{"formula": "tetragonal Ca₃Mn₂O₇", "experimental value": "Ca3Mn2O7 (Cmc21): band gap 1.29 eV (polycrystal, 295 K, diffuse reflectance)", "xc": "r2SCAN+DMFT at 600 K, paramagnetic", "instantaneous local moment by DMFT [μB]": 3.053, "lasting local moment by DMFT [μB]": 2.85, "paramagnet's gap by DMFT [eV]": 2.1}
{"formula": "Ni2O(PO4)", "sg": "I41/amd", "xc": "PBEsol+DMFT at 600 K, paramagnetic", "instantaneous local moment by DMFT [μB]": 1.691, "lasting local moment by DMFT [μB]": 1.49, "paramagnet's gap by DMFT [eV]": 0.0}
{"formula": "Ni₄Ta₂O₉", "sg": "P3̄c1", "xc": "PBEsol+DMFT at 600 K, paramagnetic", "instantaneous local moment by DMFT [μB]": 1.911, "lasting local moment by DMFT [μB]": 1.87, "paramagnet's gap by DMFT [eV]": 3.8}